Calculated properties

PtS (space group P42/mmc) (+1.5% biaxial strain in the (100) plane) was studied in DFT-PBEsol, where its E_strain equals 7.543 meV per atom and its half-trace of the in-plane stress tensor (compression negative) equals 4.366 GPa. Within DFT-PBEsol, ferroelectric lithium metaniobate (space group R3c, no. 161) (-1.5% equibiaxial strain in (10-10)) is found to have an E_strain of 4.084 meV per atom and a half-trace of the in-plane stress tensor (compression negative) of -3.859 GPa. A 2D form of carbon (C) (uniaxially strained in-plane by +2.4%, normal to a shortest lattice vector) was studied in PET-OMAD-S (machine-learned potential), where its lowest q = 0 optical phonon frequency ν_opt (minus sign if imaginary) equals 879.9 cm^-1. Within RPBE, LaFe2Ge2 (space group I4/mmm) (on the lattice of LaFe2Si2) is found to have a density of electronic states g(E) within roughly 0.2 eV on either side of the Fermi level of 0.825 states/eV per atom. In experiments on unstrained AlSb (zincblende, F-43m), the static permittivity is 11.21 (300 K). Within DFT-PBEsol, zinc-blende aluminium antimonide (+1% equibiaxial strain in (111)) (remark: doubtful) is found to have a total (electronic + ionic) dielectric constant of 14. Within HSE06@PBE, SnSi3Ge4 (space group P-43m) (-1% biaxial strain in the (001) plane) is found to have a calculated band gap of 0.7 eV. HgNaSc2Te4 (space group P4/mmm, no. 123) was studied in DFT-PBE, where its density of electronic states g(E) within roughly 0.2 eV on either side of the Fermi level equals 0.332 states/eV per atom, its arithmetic mean of the Voigt and Reuss shear moduli equals 21.58 GPa, its VRH-averaged elastic modulus E equals 56.49 GPa, its elastic constant C11 equals 101.5 GPa, its elastic constant C12 equals 24.40 GPa and its elastic constant C13 equals 25.95 GPa. Cd2HgZnTe4 (space group Cm) was studied in PET-OMat-S (machine-learned potential), where its mean atomic volume equals 33 A^3/atom. Within PBE+D3(BJ), WMoS2Se2 (space group Cm) (+3.6% uniaxial strain along [001]) is found to have a m_h* (harmonic average over directions) of 0.682 mₑ, an E_strain of 13.57 meV per atom and a tension-positive uniaxial stress of 6.511 GPa. HfSiO4 (space group P21/m) was studied in DFT-r2SCAN (remark: doubtful), where its effective mass of electrons equals 1.52 mₑ. Within SevenNet-0 (machine-learned potential), ordered MgS0.5Te0.5 (space group P3m1, no. 156) is found to have a mean atomic volume of 28 A^3/atom. Within DFT-PBEsol, θ-CuGa2 (space group P4/mmm) (+4.5% biaxial strain in the (001) plane) (remark: without LO-TO splitting) is found to have a highest optical phonon frequency at Γ of 238 cm^-1. CrW3C2N2 (space group Fmm2) (+1.2% biaxial strain in the (001) plane) was studied in WC, where its density of electronic states g(E) within roughly 0.2 eV on either side of the Fermi level equals 0.390 states/eV per atom. L12 Cu3Pd (+2% equibiaxial strain in (111)) was studied in r2SCAN+SOC, where its density of electronic states g(E) within roughly 0.2 eV on either side of the Fermi level equals 0.336 states/eV per atom, its Fermi-surface average of v_F equals 7.073 10⁵ m/s, its E_strain equals 8.646 meV per atom and its half-trace of the in-plane stress tensor (compression negative) equals 5.197 GPa. Within WC, Cl2IK3 (space group P-6m2, no. 187) (at p = 2 GPa) is found to have a m_h* (harmonic average over directions) of 0.840 mₑ. Within MACE-MPA-0 (machine-learned potential), Ni2PdPtSi4 (space group Pm, no. 6) (+0.8% equibiaxial strain in (010)) is found to have an E_strain of 0.876 meV per atom and a half-trace of the in-plane stress tensor (compression negative) of 1.305 GPa. AgPb3 (space group Pm-3m, no. 221) was studied in DFT-PBE, where its mean atomic volume equals 28 A^3/atom. Within PET-MAD-S 1.6+D3(BJ) (machine-learned potential), ordered MoS0.25Se1.75 (space group P3m1, no. 156) (+2% equibiaxial strain in (0001), other strain components zero) is found to have an E_strain of 9.460 meV per atom and a half-trace of the in-plane stress tensor (compression negative) of 3.578 GPa. Within DFT-PBE, ordered Sn0.5Si0.5C (space group P-4m2, no. 115) (+2.4% equibiaxial strain in (001), other strain components zero) is found to have a mean nearest-neighbour (NN) spacing of 2.030 angstrom, a minimum first-shell coordination distance d_min of Si of 1.975 angstrom and a maximum distance from Si to its first-shell neighbors of 1.975 angstrom. Within PET-OMat-S (machine-learned potential), ordered In0.5Ga0.5As0.5Sb0.5 (space group R3m, no. 160) (uniaxially strained by +2% along [0001]) is found to have a mean atomic volume of 30 A^3/atom. Cs2O12SrV4 (space group P4/mmm, no. 123) (uniaxially strained by +3% along [001], zero transverse strain) was studied in DFT-PBEsol, where its effective mass of electrons equals 2.25 mₑ. Within DFT-PBEsol, HfNb2Mo3N6 (space group P-6m2) (P-6m2 order with 33% unlike pairs) is found to have an E − E(P3m1 ordering) of 8.545 meV per atom. In the lab, AgGaO2 (Pna21) shows a volume of 13.59 Å³/atom (293 K, diffraction). Within DFT-PBEsol, 2H-AgGaO2 (space group P6_3/mmc, no. 194) is found to have a mean atomic volume of 12 A^3/atom. Janus SSeSn (+1.2% equibiaxial strain in (0001)) was studied in SevenNet-0+D3(BJ) (machine-learned potential), where its mean atomic volume equals 23 A^3/atom. Within DFT-PBEsol, GeIn2O7Si (space group Cm, no. 8) (-2% equibiaxial strain in (001)) is found to have an effective mass of electrons of 0.30 mₑ. Within PBE0@PBE, ordered Na0.5Li0.5NbO3 (space group R3, no. 146) (+1.5% equibiaxial strain in (0001)) is found to have a calculated band gap of 5.8 eV. ordered SrGa1.5Al2.5 (space group P2, no. 3) (at p = 1 GPa) was studied in PBE+D3(BJ), where its mean atomic volume equals 21 A^3/atom. In the lab, CuGaO2 (phase not stated) shows an optical gap of 3.6 eV (direct absorption edge, at F and L points). 2H-copper(I) gallium oxide was studied in GW (G0W0 from PBEsol), where its calculated band gap equals 2.1 eV. Within DFT-PBEsol, tetragonal dicopper sulfide (remark: without LO-TO splitting) is found to have a highest optical phonon frequency at Γ of 341 cm^-1. Within PBE+U, Co2F9NiRb3 (space group R-3m, no. 166) is found to have a maximum atom-resolved spin moment of 2.800 μB. In the lab, Cu2HgSnS4 (I-42m) shows a band gap of 0.83 eV (powder, UV/Vis/NIR diffuse reflectance). Cu2HgSnS4 (space group I-42m) was studied in LDA+U, where its calculated smallest valence-to-conduction band gap at the same k-point equals 0.162 eV. As measured, unstrained BeO (P42/mnm) has a = 4.75, c = 2.47 Å (diffraction). As measured, unstrained BeO (rutile, P42/mnm) has a density of 2.69 g/cm³ (high-temperature form, above about 2050 C). Within DFT-PBEsol, beryllium monoxide (BeO) (space group P4_2/mnm, no. 136) (+2% equibiaxial strain in (001)) is found to have an a-axis lattice constant of 4.706 angstrom, a c-axis length of 2.666 angstrom, a density ρ of 2.814 g/cc, a mean nearest-neighbour (NN) spacing of 1.627 angstrom, a minimum first-shell coordination distance d_min of O of 1.627 angstrom and a maximum distance from O to its first-shell neighbors of 1.695 angstrom.